First-principles data

InCuGaF6 [P312]
functional: PET-MAD-S 1.6 (machine-learned potential)
remark: without LO-TO splitting
highest zone-center phonon: 484 cm⁻¹

Pd2GeSi [Pmc21]
functional: MACE-MPA-0 (machine-learned potential)
shear modulus (Hill average): 49.78 GPa
Young's modulus (Hill average): 131.7 GPa
Poisson's ratio (Hill average): 0.322
longitudinal speed of sound in a polycrystal: 4.758 km/s
transverse speed of sound in a polycrystal: 2.437 km/s
elastic Debye temperature: 325.7 K

Sc4PdNi3 [R-3m]
functional: HSE06 hybrid DFT
theoretical band gap: 0.0 eV

Sc3C2 [R-3m]
functional: MACE-MPA-0 (machine-learned potential)
lowest optical phonon at the zone centre (negative if imaginary): 114.1 cm⁻¹

V2MoSn [Ama2], -1.5% biaxial strain in the (010) plane
functional: PET-OMat-S (machine-learned potential)
volume: 15 Å³ per atom

HfZr2Pt4Sb4 [I-42m]
functional: GGA-PBEsol
electron effective mass: 0.27 electron masses

MgZn3Se2Te2 [Pmm2]
functional: GGA-PBEsol
lowest optical phonon at the zone centre (negative if imaginary): 37.30 cm⁻¹

Ta5VCoSb [Pmm2]
functional: GGA-PBEsol
bulk modulus: 204 GPa

KNi2Te2 [I4/mmm]
functional: r2SCAN meta-GGA
volume: 24 Å³ per atom

Sr2NbN3 [C2/c], +2% biaxial strain in the (001) plane
functional: r2SCAN meta-GGA
theoretical band gap: 2.7 eV

Ti3Ru2Pt [P4/mmm], on the lattice of Sc3Ru2Pt
functional: r2SCAN meta-GGA
density of states within about 0.2 eV of the Fermi level: 0.965 states/eV per atom

Ca3SiO [Pnma], -2.25% uniaxial strain along [100], other dimensions held
functional: vdW-DF-cx
theoretical band gap: 0.0 eV
lab value: unstrained Ca3SiO (Pnma): band gap = 0.87 eV (powder, diffuse reflectance)

A15 Nb3Si [Pm-3n], +2.4% uniaxial strain along [001], other dimensions held
functional: HSE06 hybrid DFT
theoretical band gap: 0.0 eV
lab value: unstrained Nb3Si (Pm-3n): band gap = 0 eV (a metal, no gap)

V2NiAl2B2 [Cmmm], -3% biaxial strain in the (001) plane
functional: r2SCAN meta-GGA
density of states within about 0.2 eV of the Fermi level: 0.554 states/eV per atom
mean in-plane stress, positive in tension: -12.58 GPa

NaZnF3 [R3c]
functional: GGA-PBEsol
bulk modulus: 79 GPa
lab value: NaZnF3 (Pnma): bulk modulus = 64.98 GPa (powder, synchrotron X-ray diffraction in a diamond anvil cell)

Ti6Co5Ir [Immm], +1% uniaxial strain along [010]
functional: GGA-PBEsol
magnetic moment: 0.4 μB per atom